| Crystal | Symmetry | experiment | Theory | Mean atomic volume [Å³ per atom] |
|---|---|---|---|---|
| scandium platinum germanide ScPtGe | P-6m2 | - | DFT (r2SCAN) | 17 |
| cesium iron chloride CsFe2Cl7 | P2_1 | - | DFT (PBE) | 38 |
| Th7Au3 intermetallic | P6_3mc | - | DFT (r2SCAN) | 30 |
| copper titanium telluride Cu2TiTe2 | P-3m1 | - | DFT (PBE) | 21 |
| palladium tetrafluoride (PdF4) | Cmmm | PdF4 (Fdd2): volume = 12.57 Å³/atom (diffraction) | r²SCAN+rVV10 | 12 |
| chromium monohydride (CrH) | P6_3/mmc | - | DFT (r2SCAN) | 8 |
| palladium chloride (PdCl2) | P2_1/c | PdCl2 (Pnnm): volume = 23.33 Å³/atom (diffraction) | r²SCAN+rVV10 | 22 |
| AgSbO3 | Fd-3m | volume = 13.44 Å³/atom (298 K, diffraction) | DFT (r2SCAN) | 14 |